Simulation summary

Crystal & Space group & System & measured & Theory & Result \\
\hline
HfTa3C4 & C2/m & -1% biaxial strain in the (100) plane & - & PET-OMat-S (machine-learned potential) & energy relative to the unstrained cell 3.776 meV/atom; mean in-plane stress, positive in tension -5.404 GPa \\
anatase titanium(IV) oxide & I4₁/amd, no. 141 & - & volume = 11.36 Å³/atom (diffraction) & DFT-PBEsol & volume 11.3 Å³ per atom \\